GGA-PBE gives Cu_{Zn} (site 2 of 2) in ordered Cd0.25Zn0.75O (space group Amm2) (8.33% Cu substitution) a calculated largest Eg near the Fermi energy of 0.331 eV and a calculated E_LUMO − E_HOMO of 0.331 eV. Experiment gives Cd0.25Zn0.75O (alloy, P63mc) a band gap of 2.46 eV (film, near-band-edge luminescence).

DFT-LDA predicts that Ge_{Si} (next to 2 Co, 2 Ni and 6 Si) in CoNi3Si8 (space group Cmmm) (12.5% Ge substitution) has a density of states N(E) averaged over approximately EF ± 0.4 eV of 0.210 states/eV per atom.

PET-OMAD-S+D3(BJ) (machine-learned potential) gives Zn2NCl (space group P3m1) a formation energy per atom of -0.34 eV per atom.

r²SCAN gives SiC(100) surface (space group C2/m) (d_slab = 19.9 Å) an ionization potential (IP) of 4.20 eV. Measurements on SiC (cubic, F-43m) find an ionisation energy of 7 eV (photoemission threshold).

MACE-MPA-0 (machine-learned potential) predicts that ZrN (space group P6_3/mmc) has a second-order elastic constant C44 of 107.5 GPa.

GGA-PBEsol gives Pb3Hf2TiO9 (space group P3m1) a frequency of the highest optical mode at Γ in the computed cell of 808.4 cm⁻¹ and a mh* (harmonic average over directions) of 0.659 m0.

HSE06@PBE predicts that PbZnS2(11-20) surface (space group R3m) (d_slab = 5.8 Å) has a calculated direct band gap of 2.780 eV.

GGA-PBEsol gives the (001) surface of C49 TiSi2 (space group Cmcm) (7.1 Å film) a density of states N(E) averaged over approximately EF ± 0.2 eV of 0.455 states/eV per atom.

optB88-vdW gives ordered Ga0.8Al0.2Sb0.4As0.6 (space group Cm) a V/N of 26.5 Å³/atom.

LDA+U gives FeAl2F9 (space group P-3m1) a maximum local spin moment of 4.277 μ_B.

HSE06@PBE gives the (010) surface of AgInS2 (space group Pna21) (4.1 Å film) a calculated E_gap of 3.02 eV. As measured, bulk AgInS2 (Pna21) has a band gap of 2.01 eV (10 K, photoluminescence).

r²SCAN gives RuIr2NiSi8 (space group Pmmm) a formation energy per atom of -0.43 eV per atom.

GGA-PBEsol gives Mn_{Cu} (site 2 of 2) in Cu2CdSiSe4 (space group I-4) (12.5% Mn substitution) an a-axis lattice constant of 5.627 angstrom, a c of 11.30 angstrom, a ⟨d⟩ from the doped site to its 4 NNs of 2.449 angstrom and a ΔV/V (per-atom volumes) of 1.261 %.

HSE predicts that wurtzite HgTe(10-10) surface (d_slab = 16.0 Å) has a calculated E_gap of 0.78 eV. In the lab, bulk HgTe (phase not stated) shows a band gap of 0.0 eV (zero-gap material).

rev-vdW-DF2 predicts that ordered Cd0.5Hg0.5Se0.5Te0.5(11-20) surface (space group R3m) (d_slab = 6.7 Å) has an ionization potential (IP) of 5.29 eV.

PBE+D3(BJ) predicts that the (001) surface of rock-salt ZnO (space group Fm-3m) (12.8 Å film) (remark: doubtful: it includes the strain energy of another functional's geometry) has a surface energy γ of 0.93 J m⁻².